Computed values

Crystal, Space group, Case, Theory, Volume per atom [Å3/atom], experiment
monoclinic Sc2O3, -, +1.5% uniaxial strain along [001], DFT-PBEsol, 11.0, unstrained Sc2O3 (Ia-3): volume 11.96 Å³/atom (diffraction)
Al2AsSb, P-4m2, -1% uniaxial strain along [110], PET-MAD-S 1.6 (machine-learned potential), 26.1, -
NbTiO4, Cmmm, -, PET-OMat-S (machine-learned potential), 11.5, -
MgHgS2, P3m1, -1% uniaxial strain along [0001], SevenNet-l3i5 (machine-learned potential), 25.0, -
Ce3ZrO8, C2/m, +0.75% biaxial strain in the (100) plane, DFT-PBEsol, 12.6, -
argutite (GeO2), -, +1% biaxial strain in the (001) plane, rigid-ion Morse (force field), 9.5, unstrained GeO2 (P42/mnm): volume 9.20 Å³/atom (diffraction)
GaIn3, Cmmm, at 2 GPa, DFT-PBEsol, 22.8, -
Cu2O, R-3m, +2.4% uniaxial strain along [1-100], DFT-PBEsol, 20.2, unstrained Cu2O (Pn-3m): volume 12.97 Å³/atom (diffraction)
CsPbI3, Pm-3m, at 2 GPa, PET-MAD-S 1.6+D3(BJ) (machine-learned potential), 45.4, "CsPbI3 (Pnma) at ambient pressure: volume 44.51 Å³/atom (295 K, diffraction)"
CoMoSi4, R-3m, at 1.5 GPa, DFT-r2SCAN, 14.0, -
TiPt6Si2, P-6, -, DFT-PBE, 15.3, -
MoW2N3, P-6m2, -3% uniaxial strain along [1-100], DFT-PBEsol, 9.9, -
TiGe, F-43m, -, PBEsol+SOC, 24.0, -
Ni, -, -, DFT-PBE, 10.9, volume 10.94 Å³/atom (diffraction)
H4ScNF4, I4/mcm, at 6 GPa, CHGNet 0.3.0+D3(BJ) (machine-learned potential), 9.0, "H4ScNF4 (Pnma) at ambient pressure: volume 10.73 Å³/atom (93 K, diffraction)"
rock-salt HfC, Fm-3m, +0.5% biaxial strain in the (001) plane, DFT-PBEsol, 12.3, -